First-principles data

- monoclinic Hf3 Mo1 N6 Ti2 in C2/m: DFT (r2SCAN) volume 10.7 Å³ per atom
- hexagonal Cu1 Ir1 in P$\bar{6}$m2: BLYP volume 14.2 Å³ per atom
- trigonal Ga1 Ge2 Sb1 Te5 in P3m1, -1.5% biaxial strain in the (0001) plane: rev-vdW-DF2 volume 27.9 Å³ per atom
- wurtzite InAs in P6$_{3}$mc: PBE+D3(BJ) volume 28.6 Å³ per atom; vs experiment: InAs (F-43m): volume = 27.79 Å³/atom (diffraction)
- α-Si3N4 in P31c, -1.2% biaxial strain in the (0001) plane: GFN1-xTB (tight binding) volume 11.3 Å³ per atom; vs experiment: unstrained Si3N4 (P31c): volume = 10.49 Å³/atom (diffraction)
- rhombohedral As3 In4 P1 in R3m, at 4 GPa: GFN1-xTB (tight binding) volume 26.0 Å³ per atom
- 6H-SiC in P63mc: DFT (PBE) volume 10.5 Å³ per atom; vs experiment: volume = 10.36 Å³/atom (6-layer polytype, diffraction)
- rock-salt HfN in Fm$\bar{3}$m: optB88-vdW volume 11.5 Å³ per atom; vs experiment: volume = 11.53 Å³/atom (diffraction)